Calculated properties

| Crystal | Space group | System | experimental value | Theory | Average volume per atom [A^3/atom] |
|---|---|---|---|---|---|
| ZrHf<sub>2</sub>C<sub>3</sub> | I4/mmm, #139 | - | - | GGA-PBEsol | 12.4 |
| NaSbO<sub>2</sub> | R-3m, #166 | at 4.5 GPa | - | PET-OMat-S+D3(BJ) (machine-learned potential) | 13.4 |
| TiSiC<sub>2</sub> | P6<sub>3</sub>mc, #186 | - | - | TPSS | 11.8 |
| ZnSr<sub>2</sub>N<sub>2</sub> | I4/mmm, #139 | +1% isotropic strain within the (100) plane | unstrained ZnSr2N2 (I4/mmm): volume = 19.24 Å³/atom (diffraction) | PET-OMAD-S+D3(BJ) (machine-learned potential) | 18.1 |